DFT results

InAlCo₂O₈ (P-1, triclinic), ferromagnetic
functional: OFR2
magnetic moment per atom: 0.33 μ_B/atom

Au₂NpGe₂ (I4/mmm, tetragonal)
functional: DFT (r2SCAN)
remark: not the ground state; doubtful: the cell isn't fully relaxed
magnetic moment per atom: 0.81 μ_B/atom

Co₁₀WCr (Cm, monoclinic)
functional: WC
remark: doubtful
magnetic moment per atom: 0.79 μ_B/atom

CuPdPtCo (P4mm, tetragonal), all spins aligned parallel
functional: AM05
magnetic moment per atom: 0.63 μ_B/atom

Co5Ru4 (I4/mmm)
functional: DFT (PBEsol)
magnetic moment per atom: 0.11 μ_B/atom

CoPd5 (R32), at 12 GPa
functional: rSCAN
magnetic moment per atom: 0.66 μ_B/atom

CoPt4 (I4/mmm), spins ferromagnetic
functional: r2SCAN-L
magnetic moment per atom: 0.59 μ_B/atom

MnAu5Al (P4/mmm)
functional: HSE12
magnetic moment per atom: 0.00 μ_B/atom

CrGa₂TeO₈ (Cmmm, orthorhombic), fixed In₂CrTeO₈ cell
functional: DFT (r2SCAN)
magnetic moment per atom: 0.17 μ_B/atom

Al₂Pt₄MnMo (P4mm, tetragonal)
functional: DFT (PBEsol)
magnetic moment per atom: 0.00 μ_B/atom

NiCo₅ (Cmmm, orthorhombic)
functional: PBEsol+SOC
magnetic moment per atom: 1.47 μ_B/atom

PuFe3B2 (P6/mmm)
functional: AM05
magnetic moment per atom: 0.00 μ_B/atom

CrCuTe₂ (R-3m, rhombohedral), pressurized to 6 GPa
functional: DFT (r2SCAN)
remark: doubtful: it relaxed to a cell whose proportions differ from the given one's by over 8%
magnetic moment per atom: 0.75 μ_B/atom

FeLiNa₂H₆ (P-3m1, trigonal), UUD spin structure
functional: MS-PBEl
magnetic moment per atom: 0.03 μ_B/atom

FeGa5 (I4/mcm)
functional: hybrid DFT (HSE06)
magnetic moment per atom: 0.38 μ_B/atom

MnNbZn4 (F-43m), on the lattice of TiNbZn4
functional: DFT (PBEsol)
magnetic moment per atom: 0.10 μ_B/atom

GaNiSi₂O₆ (R3, rhombohedral), ordered R3 structure with 23% unlike-atom pairs
functional: vdW-DF2
magnetic moment per atom: 0.17 μ_B/atom

Au3CoSn3 (R-3)
functional: DFT (PBEsol)
magnetic moment per atom: 0.18 μ_B/atom

Eu2Zn7Al (P-4m2), +1% uniaxial strain along [110]
functional: hybrid DFT (HSE06)
magnetic moment per atom: 1.45 μ_B/atom

NiInLi₂F₈ (Cmmm, orthorhombic), pressurized to 9 GPa
functional: DFT (PBEsol)
magnetic moment per atom: 0.08 μ_B/atom

FeCo₂Si (Pm-3m, cubic)
functional: DFT (PBEsol)
magnetic moment per atom: 1.18 μ_B/atom
measured: FeCo2Si (L2_1 Heusler, Fm-3m): saturation moment per atom 1.492 μB (5 K, SQUID magnetometry)

Ta₃V₂TiGe₃ (Amm2, orthorhombic)
functional: MS1
magnetic moment per atom: 0.34 μ_B/atom

CuNpSbO (P4/nmm, tetragonal)
functional: DFT (PBEsol)
magnetic moment per atom: 0.82 μ_B/atom

Ni₄PtCo₃ (P4/mmm, tetragonal)
functional: DFT (r2SCAN)
magnetic moment per atom: 1.09 μ_B/atom